MgReC₂ in R3̄m was studied in r2SCAN, where its crystallographic density D_x equals 9.31 g/cm^3, its cohesive energy equals 5.71 eV atom⁻¹ and its DOS(E_F) equals 0.414 per eV per atom.
MgAuSn in Pnma was studied in PBE, where its V/N equals 22.2 Å^3/atom. As measured, MgAuSn (F-43m) has a volume of 21.95 Å³/atom (diffraction).
ScInO2 in R3m was studied in HSE06, where its theoretical band gap equals 0.00 eV.
Within a calculation of effective masses (r2SCAN on HSE06's structure, without spin-orbit coupling), TlAlSe₂ in I4/mcm is found to have a minimum eigenvalue of the hole effective-mass tensor of 0.46 m₀, an effective hole mass m_h* along the direction of largest mass of 2.87 m₀, a VB1–VB2 splitting at the VBM of 0.56 eV, a smallest splitting between the lowest and next conduction bands near the conduction band minimum of 2.80 eV, a minimum splitting between the top two valence bands near the VBM of 0.28 eV and a direction-averaged effective mass of electrons or holes, whichever is heavier (r2SCAN) of 0.64 m₀.
SnTaS₂ in P6₃/mmc was studied in vdW-DF3-opt2, where its E_f equals -0.95 eV atom⁻¹.
PtGeS in Pca2₁ was studied in a calculation of effective masses (r2SCAN on HSE06's structure, without spin-orbit coupling), where its minimum eigenvalue of the hole effective-mass tensor equals 0.31 m₀, its effective hole mass m_h* along the direction of largest mass equals 0.72 m₀, its VB1–VB2 splitting at the VBM equals 0.52 eV, its smallest splitting between the lowest and next conduction bands near the conduction band minimum equals 0.34 eV and its minimum splitting between the top two valence bands near the VBM equals 0.00 eV.
Within r2SCAN, AgNbMoO₆ in P1̄ is found to have a theoretical E_P at the smallest direct gap of 0.05 eV.
Within linear response in PBEsol, YBeBr in P3̄m1 is found to have a total EPC strength of 0.63.
NaSrSb in Pnma was studied in HSE06+D3, where its V/N equals 29.6 Å^3/atom.
zircon-type yttrium orthovanadate was studied in r2SCAN, where its average electron effective mass equals 1.24 m₀.
ZrBe2H2 in P-3m1 was studied in r2SCAN, where its V/N equals 8.4 Å^3/atom.
Within r2SCAN, of the electrons alone, at long wavelengths, ZnIn2SnTe4 in P3m1 is found to have a birefringence δ of 0.188 and a refr. index of 3.500.
Within r2SCAN, ordered K₀.₂Na₀.₈Cl in I4/m is found to have a V/N of 24.0 Å^3/atom.
Within isotropic Eliashberg theory in r2SCAN, ZrReTc in Imma is found to have an isotropic Eliashberg T_c of 17.3 K.
In₂GeAs₂ in Imm2 was studied in r2SCAN, where its V/N equals 27.4 Å^3/atom.
Within HSE06+D3, C₄H₅O₂N₃ in P1 is found to have a theoretical band gap of 4.01 eV.
Ag2HgI4 in I-4 was studied in HSE06, where its theoretical band gap equals 2.20 eV. In the lab, Ag2HgI4 (I-4) shows a band gap of 2.45 eV (nanostructure, diffuse reflectance).
Li3La in Cmcm was studied in r2SCAN, where its V/N equals 25.4 Å^3/atom.
LiZnGa in P6₃/mmc was studied in r2SCAN, where its crystallographic density D_x equals 5.06 g/cm^3, its cohesive energy equals 2.20 eV atom⁻¹ and its DOS(E_F) equals 0.229 per eV per atom.
Within PBEsol, LaB2C4 in Cc is found to have a theoretical band gap of 0.00 eV.
Within r2SCAN+rVV10, BiAlBr₆ in R3 is found to have a V/N of 31.1 Å^3/atom. Experiment gives BiAlBr6 (P-1) a volume of 33.22 Å³/atom (diffraction).
ordered Zr₀.₇₅Ti₀.₂₅O₂ in Fmm2 was studied in r2SCAN, where its crystallographic density D_x equals 5.62 g/cm^3, its decomposition energy (negative if stable) equals 22 meV/atom and its cohesive energy equals 7.32 eV atom⁻¹.
Ru₂VSi in Fm3̄m was studied in r2SCAN, where its V/N equals 12.8 Å^3/atom.
Within the Wannier-Mott model (on r2SCAN's masses and permittivity), Li₂BaCdAs₂ in P3m1 is found to have an excitonic binding energy E_B from the Mott–Wannier model of 0.009 eV and a Wannier-Mott exciton radius of 82.3 Å.